First-principles data

F3 N2 P1 Sr6 in C2/m by r2SCAN meta-GGA → bandgap pressure coefficient αP 194 meV/GPa, calculated hydrostatic deformation potential of the gap (dE_g/dlnV) -5.00 eV, calculated V(∂Eg^dir/∂V) -5.45 eV, bulk modulus 25.8 GPa
Li2S2O6·2H2O in Pnma by r²SCAN+rVV10 → bandgap pressure coefficient αP 48.4 meV/GPa, calculated hydrostatic deformation potential of the gap (dE_g/dlnV) -1.58 eV, calculated V(∂Eg^dir/∂V) -1.80 eV, bulk modulus 32.7 GPa
Cr1 K1 O4 Sr1 in Pnma by r²SCAN+U → bandgap pressure coefficient αP -10.5 meV/GPa, calculated hydrostatic deformation potential of the gap (dE_g/dlnV) 0.63 eV, calculated V(∂Eg^dir/∂V) 0.63 eV, volume dependence of the magnetic moment, ∂ln m/∂ln V 0.12, bulk modulus 60.4 GPa
Ag2 F8 Pt1 in C2/m by r2SCAN meta-GGA → bandgap pressure coefficient αP 26.5 meV/GPa, calculated hydrostatic deformation potential of the gap (dE_g/dlnV) -1.04 eV, calculated V(∂Eg^dir/∂V) -0.54 eV, volume dependence of the magnetic moment, ∂ln m/∂ln V 0.01, bulk modulus 39.3 GPa
MnAu2(CN)8·8H2O in P-1 by r²SCAN+rVV10 → bandgap pressure coefficient αP -207 meV/GPa, calculated hydrostatic deformation potential of the gap (dE_g/dlnV) 3.22 eV, calculated V(∂Eg^dir/∂V) 3.14 eV, volume dependence of the magnetic moment, ∂ln m/∂ln V -0.02, bulk modulus 15.6 GPa
C23H32N4 in P1 by r²SCAN+rVV10 → bandgap pressure coefficient αP -53.4 meV/GPa, calculated hydrostatic deformation potential of the gap (dE_g/dlnV) 0.50 eV, calculated V(∂Eg^dir/∂V) 0.54 eV, bulk modulus 9.4 GPa
scheelite HoCrO4 by r²SCAN+U (remark: 4f levels left out; 4f moments left out) → bandgap pressure coefficient αP -2.4 meV/GPa, calculated hydrostatic deformation potential of the gap (dE_g/dlnV) 0.39 eV, calculated V(∂Eg^dir/∂V) 0.29 eV, volume dependence of the magnetic moment, ∂ln m/∂ln V 0.32, bulk modulus 164 GPa
BaCaMnS3 in Pnma by r2SCAN meta-GGA → bandgap pressure coefficient αP -52.7 meV/GPa, calculated hydrostatic deformation potential of the gap (dE_g/dlnV) 2.63 eV, calculated V(∂Eg^dir/∂V) 2.63 eV, volume dependence of the magnetic moment, ∂ln m/∂ln V 0.13, bulk modulus 50.0 GPa
F8 Mn3 O1 in Cc by r²SCAN+U → bandgap pressure coefficient αP 8.5 meV/GPa, calculated hydrostatic deformation potential of the gap (dE_g/dlnV) -0.29 eV, calculated V(∂Eg^dir/∂V) -1.11 eV, volume dependence of the magnetic moment, ∂ln m/∂ln V 0.07, bulk modulus 34.2 GPa
K3 P11 in Pbcn by r²SCAN+rVV10 → bandgap pressure coefficient αP -130 meV/GPa, calculated hydrostatic deformation potential of the gap (dE_g/dlnV) 1.97 eV, calculated V(∂Eg^dir/∂V) 1.73 eV, bulk modulus 15.1 GPa
Nb2 P1 S10 Tl1 in Pc by r²SCAN+rVV10 → bandgap pressure coefficient αP -61.9 meV/GPa, calculated hydrostatic deformation potential of the gap (dE_g/dlnV) 1.42 eV, calculated V(∂Eg^dir/∂V) 1.49 eV, bulk modulus 22.9 GPa
Ag2 Cd1 Ge1 Se3 Te1 in Cm by r²SCAN+rVV10 → bandgap pressure coefficient αP 53.9 meV/GPa, calculated hydrostatic deformation potential of the gap (dE_g/dlnV) -2.49 eV, calculated V(∂Eg^dir/∂V) -2.49 eV, bulk modulus 46.2 GPa
AgCrSe2 in R-3m by r2SCAN meta-GGA → bandgap pressure coefficient αP -26.0 meV/GPa, calculated hydrostatic deformation potential of the gap (dE_g/dlnV) 1.48 eV, calculated V(∂Eg^dir/∂V) 3.76 eV, volume dependence of the magnetic moment, ∂ln m/∂ln V 0.53, bulk modulus 56.8 GPa; vs observed: AgCrSe2 (R3m): bulk modulus = 57.8 GPa (roughly, at room temperature, from ultrasonic speeds of sound)
hexagonal Ga2S3 by r2SCAN meta-GGA → bandgap pressure coefficient αP 61.3 meV/GPa, calculated hydrostatic deformation potential of the gap (dE_g/dlnV) -2.23 eV, calculated V(∂Eg^dir/∂V) -2.23 eV, bulk modulus 36.5 GPa; vs observed: Ga2S3 (Cc): bulk modulus = 49 GPa (powder, high-pressure X-ray diffraction data of Lai et al.)
B2 Ca1 Nb1 O6 in R-3 by r2SCAN meta-GGA → bandgap pressure coefficient αP -4.3 meV/GPa, calculated hydrostatic deformation potential of the gap (dE_g/dlnV) 0.51 eV, calculated V(∂Eg^dir/∂V) 0.52 eV, volume dependence of the magnetic moment, ∂ln m/∂ln V 0.15, bulk modulus 119 GPa
C4H14Br4N2Pb in P-1 by r²SCAN+rVV10 → bandgap pressure coefficient αP -109 meV/GPa, calculated hydrostatic deformation potential of the gap (dE_g/dlnV) 2.03 eV, calculated V(∂Eg^dir/∂V) 2.03 eV, bulk modulus 18.7 GPa